Cr2AgTe4 (Fd-3m): theory against experiment

Lattice constant a
- calculated, GGA-PBEsol: 11.28 Å
- lab: 11.371 Å (diffraction)

Volume
- calculated, r²SCAN: 27.1 Å³/atom
- calculated, GGA-PBE: 27.16 Å³/atom
- calculated, PET-OMat-S (machine-learned potential): 27.17 Å³/atom
- calculated, GGA-PBEsol: 25.61 Å³/atom
- calculated, r²SCAN+rVV10: 26.61 Å³/atom
- lab: 26.25 Å³/atom (diffraction)